Computed values

PET-OMAD-S (machine-learned potential) gives AlGaNAs [P-6m2, No. 187] an atomic volume of 16.7 Å³ per atom.
In experiments on Bi (R-3m), the volume is 35.38 Å³/atom (diffraction). PET-OMat-S (machine-learned potential) gives Bi [P63/mmc] an atomic volume of 31.0 Å³ per atom.
PET-OMat-S (machine-learned potential) gives InGa6As3Sb4 [R3m, No. 160] an atomic volume of 28.3 Å³ per atom.
LDA predicts that ZrSnO3 [Pm-3m, No. 221] has an atomic volume of 13.8 Å³ per atom.
Experimentally, Al3Ta (I4/mmm) has a volume of 15.75 Å³/atom (293 K, diffraction). PET-OMAD-S (machine-learned potential) gives Al3Ta [P4/mmm, No. 123] an atomic volume of 16.3 Å³ per atom.
CHGNet 0.3.0 (machine-learned potential) predicts that ordered Zr0.5Ti0.5Si2 [Amm2, No. 38] (P = 4 GPa) has an atomic volume of 15.1 Å³ per atom.
PBEsol predicts that AsTe2I [Pmma] has an atomic volume of 31.1 Å³ per atom.
MACE-MPA-0 (machine-learned potential) gives IrCo2NiAl4 [Pmmm] an atomic volume of 12.3 Å³ per atom.